Computed values

Crystal  Symmetry  Case  Method  Remark  net spin moment [μB/atom]  lab value
rutile NiF2  P42/mnm  +1.6% uniaxial strain along [110]  PBEsol+U  -  0.00  -
Rb2Fe2Zn4O7  P42/mnm  -  r2SCAN  -  0.00  -
CuN2RbV  P-4m2, No. 115  -  PBEsol  -  0.17  -
HfO8Ti2W  Cmmm, No. 65  -3% [100] uniaxial strain  rSCAN  doubtful: the run may have ended in a false, metastable or unconverged electronic or spin state  0.07  -
AlCo2Fe  Fm-3m, No. 225  +1.5% [001] uniaxial strain  vdW-DF-cx  -  1.24  unstrained AlCo2Fe (Fm-3m): saturation moment per atom = 1.32 μB (low temperature compared to Tc, SQUID magnetometry)
FeMn2Ni3  Pmmm, No. 47  -  LAK  -  2.09  -
Pb2CoZnS4  P4/mmm  at 1 GPa  BLYP  -  0.19  -
F6K2MgNi  Fm-3m, No. 225  pressurized to 5 GPa  AM05  -  0.20  -
B2 MnAu  Pm-3m  -  PBEsol  -  0.00  -
NiO6Ta2  P-1, No. 2  -  vdW-DF-C09  -  0.22  -
LaNa2NdO4  I-4m2, No. 119  +2% [110] uniaxial strain  PBEsol  -  0.38  -
Cr2NbC3  P-3m1  -  PBE  -  0.47  -
Bi2FeMnO6  R3, No. 146  -  r2SCAN  -  0.10  -
AgAu3Cd3Co  P4mm, No. 99  -0.8% [001] uniaxial strain  PBE  -  0.18  -
CaCu5-type NdPt5  -  +1% [0001] uniaxial strain  PBE  -  0.54  -
Heusler Fe2MnSi  -  -  LDA  -  0.75  saturation moment per atom = 0.65 μB (magnetization)
Co3Rh  Cmmm, No. 65  under biaxial strain of -0.8% in the (010) plane  PBE  -  1.44  -
Co2SnO4  Imma  on the lattice of Co2RuO4  HSE03  -  0.86  -
V2Fe2O3F9  P1  -  r2SCAN  -  0.06  -
MnCoPd3Ni3  P-4m2  +2% uniaxial strain along [001]  MS2  -  1.14  -
L10 FePt  -  pressurized to 6 GPa  PBEsol  -  0.00  FePt (P4/mmm) at ambient pressure: net moment = 1.7 μB/atom
B2FeNi  P2/c, No. 13  -  PBEsol  -  0.08  -
HfSe6SnV  P3m1, No. 156  -  LDA  -  0.12  -
GeMnO3  R3c, No. 161  pressurized to 2.5 GPa  mBJ  not the ground state  1.00  -
Al2La3O9Ti  Cmmm, No. 65  under biaxial strain of +0.8% in the (001) plane  WC  -  0.06  -
FeO  P42/mmc, No. 131  in the CuO lattice  PBE  doubtful  1.37  -
NiPt  R-3m, No. 166  -  r2SCAN  -  0.55  NiPt (disordered, Fm-3m): saturation moment per atom = 0.25 μB (disordered, vibrating sample magnetometer)
AgCrF6Fe  P42nm, No. 102  -  PBE+U  -  0.78  -
calcite-type BO3V  -  (0001)-layered antiferromagnetic order  AM05  -  0.00  BO3V (R-3c): net moment = 0.362 μB/atom (from static magnetisation)
HfO4V  Cmmm, No. 65  -  PBE  -  0.17  -
CdMnTe2  Cm  +3% uniaxial strain along [100], other dimensions held  PBE  -  0.00  -
CaMnO7P2  P-1, No. 2  -  PBE+U  -  0.46  -